DFT (PBEsol) run on Li4SrN2 in I41/amd, No. 141, under biaxial strain of -1.5% in the (001) plane finished: strain normal to the (001) plane = 0.629 %
EAM (force field) run on Ni (nickel) in Im-3m, No. 229 finished: volume = 11 Å³/atom [experimental value: Ni (Fm-3m): volume = 10.94 Å³/atom (293 K, diffraction)]
DFT-LDA run on CdZn4S5 in R3m, +1.2% biaxial strain in the (0001) plane finished: calculated band gap = 1.4 eV [experimental value: CdZn4S5 (alloy, F-43m): band gap = 3.25 eV (film, 190 nm, optical absorption)]
AM05 run on MoTiSe4, sheet, on the lattice of HfTiSe4 finished: magnetic moment = 0.0 μB/atom